We ran r2SCAN+rVV10 on Na₂₄Er₇ScBr₄₈ in P1̄ and found that its atomic volume is 28.2 Å³ per atom.
We ran DFT (r2SCAN) on Hf₄TiC₅ in I4/m and found that its atomic volume is 12.1 Å³ per atom.
When V3SiC in Cmcm is calculated with r2SCAN+rVV10, the atomic volume is 11.4 Å³ per atom.
We ran r2SCAN+rVV10 on La3Au3Sb4 in I-43d and found that its atomic volume is 26.3 Å³ per atom.
When CaZnBi₂ in P4/nmm is calculated with DFT (r2SCAN), the atomic volume is 27.7 Å³ per atom.
We ran r2SCAN+rVV10 on Cd₂SnSe₄ in I4̄ and found that its atomic volume is 28.2 Å³ per atom.
We ran DFT (r2SCAN) on CrPt2 in Cmmm and found that its atomic volume is 14.7 Å³ per atom.
When Ti₃Nb₂C₅ in C2/m is calculated with DFT (r2SCAN), the atomic volume is 10.6 Å³ per atom.
When Bi₅Nb₃O₁₅ in Pnc2 is calculated with r2SCAN+rVV10, the atomic volume is 14.1 Å³ per atom.
We ran r2SCAN+rVV10 on PbGeTeO₆ in P312 and found that its atomic volume is 13.6 Å³ per atom.
We ran r2SCAN+rVV10 on InBr in Cmcm and found that its atomic volume is 31.1 Å³ per atom. In the lab, it shows a volume of 32.67 Å³/atom (diffraction).
We ran DFT (r2SCAN) on MgSiAsP in I2₁2₁2₁ and found that its atomic volume is 22.1 Å³ per atom.